Computed values

r2SCAN meta-GGA predicts that AlCu2Ca (space group No. 166) has a unit-cell parameter a of 4.223 angstrom, a c-axis length of 14.96 angstrom, a density ρ of 4.186 g/cm³, a mean nearest-neighbour distance of 2.562 angstrom and a minimum interatomic distance of 2.465 angstrom. HSE06 hybrid DFT predicts that BeTl2SiTe4 (space group I-42m) has a unit-cell parameter a of 8.547 angstrom, a c-axis length of 6.588 angstrom, a density ρ of 6.599 g/cm³, a mean nearest-neighbour distance of 2.698 angstrom and a minimum interatomic distance of 2.494 angstrom. r2SCAN meta-GGA gives CuCo3LaC (space group No. 191) a unit-cell parameter a of 5.099 angstrom and a c-axis length of 6.677 angstrom. DFT (PBEsol) gives Al2BAs3 (space group I-4m2) a unit-cell parameter a of 3.767 angstrom, a c-axis length of 16.62 angstrom, a density ρ of 4.078 g/cm³, a mean nearest-neighbour distance of 2.301 angstrom and a minimum interatomic distance of 2.194 angstrom. r2SCAN meta-GGA predicts that Au(Ru) (site 4 of 4) in RhRu4 (space group No. 164) (doped with 4.17% gold) has a unit-cell parameter a of 2.708 angstrom, a c-axis length of 21.51 angstrom, a mean dopant-site bond length (CN = 12) of 2.721 angstrom and a relative change in mean atomic volume of 0.863 %. HSE06 hybrid DFT gives Al6GaAs7 (space group No. 146) a unit-cell parameter a of 10.63 angstrom and a c-axis length of 9.843 angstrom. HSE06 hybrid DFT predicts that IrCs2OCl5 (space group No. 63) has a unit-cell parameter a of 7.210 angstrom, a cell parameter along the b axis of 17.15 angstrom, a c-axis length of 8.769 angstrom, a density ρ of 3.990 g/cm³, a mean nearest-neighbour distance of 2.506 angstrom and a minimum interatomic distance of 1.762 angstrom. r2SCAN meta-GGA gives GaPt5P (space group No. 123) a unit-cell parameter a of 3.914 angstrom and a c-axis length of 6.887 angstrom. Measurements on it find a = 3.9, c = 6.856 Å (tetragonal 1-5-1 layered structure, 300 K, synchrotron powder XRD).